{"formula": "Ir2CoPt", "sg": "R3m", "xc": "hybrid DFT (HSE06)", "density of states within about 0.4 eV of the Fermi level [states/eV per atom]": 0.612, "spin polarisation near the Fermi level [%]": 0.91, "largest spin moment on one atom [μB]": 2.293}
{"formula": "ordered Hf0.5Zr0.5C", "sg": "P-3m1", "case": "neutral vacant C site (Va(C)) (next to 6 Zr), periodic cell with 36 atoms", "xc": "hybrid DFT (HSE06)", "density of states within about 0.4 eV of the Fermi level [states/eV per atom]": 0.106}
{"formula": "Fe3Ge", "sg": "Pm-3m", "xc": "HISS", "density of states within about 0.4 eV of the Fermi level [states/eV per atom]": 0.358, "spin polarisation near the Fermi level [%]": -31.74, "largest spin moment on one atom [μB]": 3.053, "measured": "ordered moment 2.2 μB (for Fe, magnetization and Mossbauer spectroscopy)"}
{"formula": "Sc5ZrRu6", "sg": "C2/m", "case": "substitutional Ti impurity at the Sc site (Ti(Sc)) (site 3 of 3), substitution level 1/10", "xc": "DFT (r2SCAN)", "density of states within about 0.4 eV of the Fermi level [states/eV per atom]": 0.704}
{"formula": "Pd2Ni", "sg": "I4/mmm", "case": "neutral H interstitial defect (H(i)), periodic cell with 27 atoms", "xc": "DFT (PBEsol)", "density of states within about 0.4 eV of the Fermi level [states/eV per atom]": 1.419, "spin polarisation near the Fermi level [%]": -46.81, "net spin moment of the cell [μB]": 11.96, "largest spin moment on one atom [μB]": 0.848}
{"formula": "CsCl-type VRu", "xc": "mBEEF", "density of states within about 0.4 eV of the Fermi level [states/eV per atom]": 1.516}
{"formula": "TiAu2", "sg": "I4/mmm", "xc": "DFT (LDA)", "density of states within about 0.4 eV of the Fermi level [states/eV per atom]": 0.799, "largest spin moment on one atom [μB]": 0.004}
{"formula": "CoSi4", "sg": "I4/mmm", "case": "substitutional Pd impurity at the Co site (Pd(Co)), substitution level 1/5", "xc": "DFT (PBEsol)", "density of states within about 0.4 eV of the Fermi level [states/eV per atom]": 0.280}
{"formula": "Mg2Au", "sg": "C2/m", "xc": "DFT (PBEsol)", "density of states within about 0.4 eV of the Fermi level [states/eV per atom]": 0.279}
{"formula": "Mg14GaSn", "sg": "P-6m2", "xc": "DFT (r2SCAN)", "density of states within about 0.4 eV of the Fermi level [states/eV per atom]": 0.392}
{"formula": "AgCuIn4", "sg": "Fmmm", "xc": "DFT (LDA)", "density of states within about 0.4 eV of the Fermi level [states/eV per atom]": 0.357}
{"formula": "PuPt2", "sg": "Fd-3m", "xc": "hybrid DFT (HSE06)", "density of states within about 0.4 eV of the Fermi level [states/eV per atom]": 0.834, "spin polarisation near the Fermi level [%]": 55.02, "largest spin moment on one atom [μB]": 5.067}
{"formula": "CaNiCu4", "sg": "P-6m2", "case": "neutral native Ca interstitial (Ca(i)), periodic cell with 36 atoms", "xc": "DFT (LDA)", "density of states within about 0.4 eV of the Fermi level [states/eV per atom]": 0.408}
{"formula": "Y2Ir3GaSi4", "sg": "C222", "case": "substitutional Sn impurity at the Si site (Sn(Si)) (site 3 of 3), substitution level 1/12", "xc": "hybrid DFT (HSE06)", "density of states within about 0.4 eV of the Fermi level [states/eV per atom]": 0.358}
{"formula": "Pd2AgAuZn", "sg": "Cmcm", "xc": "DFT (LDA)", "density of states within about 0.4 eV of the Fermi level [states/eV per atom]": 0.276}
{"formula": "Sn3Ge7Si2", "sg": "Cm", "xc": "hybrid DFT (HSE06)", "remark": "doubtful: the average over energy may be far from the value at the Fermi level itself, and can even change the other way", "density of states within about 0.4 eV of the Fermi level [states/eV per atom]": 0.013}
{"formula": "Ba2CuGeSi2", "sg": "Fmmm", "xc": "HISS", "density of states within about 0.4 eV of the Fermi level [states/eV per atom]": 0.187}
{"formula": "CuAl2O4 spinel", "case": "substitutional F impurity at the O site (F(O)), substitution level 1/16", "xc": "DFT (PBEsol)", "density of states within about 0.4 eV of the Fermi level [states/eV per atom]": 0.449, "spin polarisation near the Fermi level [%]": -70.38, "net spin moment of the cell [μB]": 3, "largest spin moment on one atom [μB]": 0.555}
{"formula": "Ti6Co5", "sg": "Cmmm", "xc": "SG4", "density of states within about 0.4 eV of the Fermi level [states/eV per atom]": 1.166}
{"formula": "Pt3S2Se2Te2", "sg": "P3m1", "xc": "optB88-vdW", "density of states within about 0.4 eV of the Fermi level [states/eV per atom]": 0.326}
{"formula": "AgZn4In", "sg": "F-43m", "case": "substitutional Cd impurity at the Zn site (Cd(Zn)), substitution level 1/16", "xc": "DFT (PBEsol)", "remark": "doubtful", "density of states within about 0.4 eV of the Fermi level [states/eV per atom]": 0.278}
{"formula": "orthorhombic Cu2GeSe3", "sg": "Imm2", "case": "Bi substituting for Cu, 1 in 10", "xc": "DFT (LDA)", "remark": "doubtful: the average over energy may be far from the value at the Fermi level itself, and can even change the other way", "density of states within about 0.4 eV of the Fermi level [states/eV per atom]": 0.239}
{"formula": "Hf3Fe2Ni", "sg": "P4/mmm", "xc": "r²SCAN-L", "density of states within about 0.4 eV of the Fermi level [states/eV per atom]": 0.749}
{"formula": "Ca2Pt7CuP3", "sg": "I-4m2", "case": "neutral native Cu interstitial (Cu(i)), periodic cell with 26 atoms", "xc": "DFT (r2SCAN)", "density of states within about 0.4 eV of the Fermi level [states/eV per atom]": 0.389}
{"formula": "ScHfPd6", "sg": "P4/mmm", "case": "substitutional Ni impurity at the Pd site (Ni(Pd)) (next to 4 Hf and 8 Pd), substitution level 1/24", "xc": "DFT (LDA)", "remark": "doubtful: the average over energy may be far from the value at the Fermi level itself, and can even change the other way", "density of states within about 0.4 eV of the Fermi level [states/eV per atom]": 0.385}
{"formula": "ordered Ta0.75Nb1.25C", "sg": "P3m1", "xc": "mTASK", "density of states within about 0.4 eV of the Fermi level [states/eV per atom]": 0.276}
{"formula": "LaPd6Cu6", "sg": "C2/m", "case": "neutral Pd vacancy (site 1 of 3), 26-atom cell", "xc": "BEEF-vdW", "density of states within about 0.4 eV of the Fermi level [states/eV per atom]": 0.337}
{"formula": "TiCu3Al2", "sg": "P63/mmc", "xc": "DFT (r2SCAN)", "density of states within about 0.4 eV of the Fermi level [states/eV per atom]": 0.439}
{"formula": "La5AgPb3", "sg": "P63/mcm", "case": "substitutional Ca impurity at the La site (Ca(La)) (14-fold site), substitution level 1/20", "xc": "hybrid DFT (HSE06)", "density of states within about 0.4 eV of the Fermi level [states/eV per atom]": 0.686}
{"formula": "AgCu3Au4Sn4", "sg": "C2/m", "xc": "HISS", "density of states within about 0.4 eV of the Fermi level [states/eV per atom]": 0.245}
{"formula": "Hf4VC5", "sg": "R-3m", "case": "neutral vacant Hf site (Va(Hf)) (site 1 of 2), periodic cell with 30 atoms", "xc": "DFT (PBEsol)", "density of states within about 0.4 eV of the Fermi level [states/eV per atom]": 0.423}
{"formula": "LaSc3Al8", "sg": "P3m1", "case": "substitutional Hf impurity at the Sc site (Hf(Sc)) (next to 12 Al, 1 La and 3 Sc), substitution level 1/9", "xc": "DFT (r2SCAN)", "density of states within about 0.4 eV of the Fermi level [states/eV per atom]": 0.520}